First-principles data

Cu4In3AlO8 (P2/m), +1% uniaxial strain along [001], other dimensions held
functional: DFT-r2SCAN
mean electron effective mass: 0.50 m_e

InGaAsSb (No. 25), +3% biaxial strain in the (001) plane, other dimensions held
functional: PET-MAD-S 1.6 (machine-learned potential)
energy relative to the unstrained cell: 17.24 meV/atom
mean in-plane stress, positive in tension: 3.023 GPa

NbSi2C3 (P3m1)
functional: DFT-PBEsol
volume: 12 Å³/atom

In4GaP5 (No. 44), -3.6% uniaxial strain along [001]
functional: HSE06@PBE
computed band gap: 1.3 eV
experimental value: unstrained Ga0.2In0.8P (alloy, F-43m): band gap = 1.54 eV (single crystal, 300 K, direct, absorption)

Ca3MgO4 (No. 123)
functional: DFT-PBEsol
shear modulus (Hill average): 84.13 GPa
Young's modulus (Hill average): 204.6 GPa
elastic constant C11: 229.7 GPa
elastic constant C12: 65.65 GPa
elastic constant C13: 63.24 GPa

WMoS2Se2 (No. 187), -1% biaxial strain in the (0001) plane
functional: PET-OMAD-S+D3(BJ) (machine-learned potential)
volume: 17 Å³/atom

Hf2ZrSSe5 (No. 156), -0.8% biaxial strain in the (0001) plane
functional: PBE+D3(BJ)
lattice constant a: 3.680 Å
lattice constant c: 18.10 Å
density: 6.847 g/cm³
mean distance to the nearest neighbour: 2.640 Å
shortest distance from S to its first shell of neighbours: 2.550 Å
longest distance from S to its first shell of neighbours: 2.550 Å

LiCuBi2S6 (No. 146)
functional: DFT-PBEsol
density of states within about 0.2 eV of the Fermi level: 0.693 states/eV per atom

KSb2NbO6 (P4mm)
functional: DFT-PBE
computed band gap: 0.7 eV

AgSbNb2O7 (I-4m2), at 2.5 GPa
functional: DFT-PBEsol
lattice constant a: 3.842 Å
lattice constant c: 20.75 Å
density: 5.718 g/cm³
mean distance to the nearest neighbour: 2.010 Å
mean distance from the Sb site to its 12 nearest neighbours: 2.647 Å

AuCdSn2 (P-6m2)
functional: optB88-vdW
density of states within about 0.2 eV of the Fermi level: 0.476 states/eV per atom

TiMoS4 (No. 187), +2.25% shear strain between [11-20] and [1-100]
functional: GFN1-xTB (tight binding)
energy relative to the unstrained cell: 1.232 meV/atom
shear stress: 1.004 GPa

rock-salt rubidium fluoride (No. 225)
functional: DFT (LDA)
volume: 20 Å³/atom
experimental value: volume = 22.43 Å³/atom (diffraction)

InGaN2 (No. 156)
functional: WC
formation energy: -0.2 eV/atom

InSbSeTe2 (No. 11)
functional: PET-OMAD-S+D3(BJ) (machine-learned potential)
bulk modulus: 48 GPa

GeZr2TiO8 (No. 115)
functional: DFT-PBE
density: 5.440 g/cm³
mean distance to the nearest neighbour: 1.977 Å
lattice constant a: 3.495 Å
lattice constant c: 10.77 Å
mean distance from the Ge site to its 4 nearest neighbours: 1.949 Å

HgZn3S4 (No. 156), +1.5% biaxial strain in the (0001) plane, other dimensions held
functional: PET-OMat-S (machine-learned potential)
energy relative to the unstrained cell: 4.043 meV/atom
mean in-plane stress, positive in tension: 1.944 GPa

marcasite-type osmium diantimonide, +1% uniaxial strain along [100]
functional: PET-OMat-S (machine-learned potential)
volume: 22 Å³/atom
experimental value: unstrained OsSb2 (Pnnm): volume = 21.24 Å³/atom (298 K, diffraction)

alpha-LiAlO2 (R-3m), +1.2% biaxial strain in the (0001) plane
functional: SevenNet-l3i5 (machine-learned potential)
energy relative to the unstrained cell: 3.300 meV/atom
mean in-plane stress, positive in tension: 5.178 GPa

In3Ga2P3As2 (No. 44), -0.5% biaxial strain in the (001) plane
functional: DFT-PBEsol
volume: 24 Å³/atom

CsGeBrI2 (P4/mmm)
functional: PET-MAD-S 1.6 (machine-learned potential)
volume: 39 Å³/atom

CrFeBr6, 2D form, -0.8% biaxial strain in its plane
functional: rSCAN
remark: not the ground state
net magnetic moment: 1.0 μB/atom

LaAlO3 (lanthanum aluminate) (No. 140)
functional: DFT-PBE
lowest optical phonon at the zone centre (negative if imaginary): -47.66 cm⁻¹
mean electronic relative permittivity: 4.714
experimental value: LaAlO3 (phase not stated): electronic permittivity = 4

MgZn4O5 (No. 160), +1% biaxial strain in the (0001) plane
functional: rigid-ion Morse (force field)
volume: 12 Å³/atom